First-principles data

- AlZn2Ti in P4/mmm: r2SCAN meta-GGA volume per atom 15 Å3/atom
- K2Hg2CdS4 in Pbcn: r2SCAN+rVV10 volume per atom 26 Å3/atom
- Th4CeO10 in I4/mmm: HSE06 hybrid DFT volume per atom 14 Å3/atom
- Al3Zr6MgC8 in Pm: r2SCAN meta-GGA volume per atom 13 Å3/atom
- In7Ge2P7 in R3m: r2SCAN+rVV10 volume per atom 25 Å3/atom
- rhombohedral lanthanum aluminate in R-3c: r2SCANh volume per atom 11 Å3/atom [experimental value: volume = 10.85 Å³/atom (diffraction)]
- CdHgSbP3 in P41: r2SCAN meta-GGA volume per atom 26 Å3/atom
- Al6Tl4Na4Si6O24BrF in P23: r2SCAN meta-GGA volume per atom 16 Å3/atom
- NbTi2Hf3N6 in C2/m: r2SCAN meta-GGA volume per atom 11 Å3/atom
- wurtzite-derived Mg2SbN3 in Cmc21: r2SCAN+rVV10 volume per atom 13 Å3/atom
- Na2N in Immm: rev-vdW-DF2 volume per atom 24 Å3/atom
- NbW2GeSi5 in I4mm: r2SCAN meta-GGA volume per atom 14 Å3/atom
- CaTl2S2 in R-3m: r2SCAN+rVV10 volume per atom 27 Å3/atom
- GaScO3 in Pna21: DFT (PBEsol) volume per atom 11 Å3/atom
- tin(IV) pyrophosphate in P63/m: HSE06 hybrid DFT volume per atom 14 Å3/atom [experimental value: SnP2O7 (Pa-3): volume = 14.04 Å³/atom (diffraction)]
- InSbTe2 in R-3m: r2SCAN+rVV10 volume per atom 31 Å3/atom
- ZnGa6Hf8N8S2Br4 in P-3: r2SCAN+rVV10 volume per atom 17 Å3/atom
- GeRe2O6 in P-31m: r2SCAN meta-GGA volume per atom 10 Å3/atom
- IrReSi3 in Pbcn: r2SCAN meta-GGA volume per atom 14 Å3/atom
- TaHgHS2 in P-6m2: r2SCAN+rVV10 volume per atom 18 Å3/atom
- AlBeZr in P-6m2: r2SCAN+rVV10 volume per atom 16 Å3/atom
- tetragonal AgI in P4/nmm: r2SCAN+rVV10 volume per atom 31 Å3/atom [experimental value: AgI (P6mm): volume = 34.45 Å³/atom (diffraction)]
- Hg2CaSb2 in I41/amd: r2SCAN meta-GGA volume per atom 33 Å3/atom
- HgB2S2 in P-3m1: r2SCAN meta-GGA volume per atom 17 Å3/atom
- MgNaAs in P4/nmm: r2SCAN+rVV10 volume per atom 23 Å3/atom [experimental value: volume = 23.26 Å³/atom (diffraction)]
- Ti7La4Pb4O24 in P-43m: r2SCANh volume per atom 12 Å3/atom
- Mo3VO11F in Pc: r2SCAN meta-GGA volume per atom 13 Å3/atom
- SbNOF8 in P1: r2SCAN meta-GGA volume per atom 14 Å3/atom
- Ir3Rh2Fe3 in P4/mmm: r2SCAN meta-GGA volume per atom 13 Å3/atom
- Zn2RbN2O2F7 in C2/m: HSE06+D3 volume per atom 13 Å3/atom
- InMgLa6 in P4/mmm: r2SCAN meta-GGA volume per atom 35 Å3/atom
- SnCo2Hf2Sb in P321: r2SCAN meta-GGA volume per atom 17 Å3/atom